At the DFT (PBEsol) level, PdIn (#221) shows a volume of 17.1 Å³/atom.

At the DFT (PBEsol) level, CoPtSn4 (#123) shows a density of states within about 0.2 eV of the Fermi level of 0.348 states/eV per atom.

According to DFT (PBEsol), BiFeAl2O6 (#146) (remark: not the ground state) has a lattice constant a of 5.169 Å, a lattice constant c of 13.30 Å, a density of 6.715 g/cm³ and a mean distance to the nearest neighbour of 1.950 Å.

At the r2SCAN+rVV10 level, Ge2BiSbTe5 (#160) shows a calculated band gap of 0.29 eV.

According to DFT (PBEsol), TiV2MoN4 (#156) (P3m1 atomic arrangement with 4% mixed pairs) has a volume of 9.0 Å³/atom.

According to DFT-LDA, TiPd4AlI2 (#44) (+1.2% biaxial strain parallel to (001)) has a density of states within about 0.2 eV of the Fermi level of 0.715 states/eV per atom.

Experiment gives unstrained SiC (4-layer polytype, P63mc) a band gap of 3.27 eV (optical). At the GW (G0W0@PBE) level, SiC (#156) (uniaxial strain ∥ [0001]: +3%) shows a calculated band gap of 2.46 eV.

According to DFT (PBEsol), Mn2CuAl (#47) has a longest distance from Cu to its first shell of neighbours of 2.679 Å.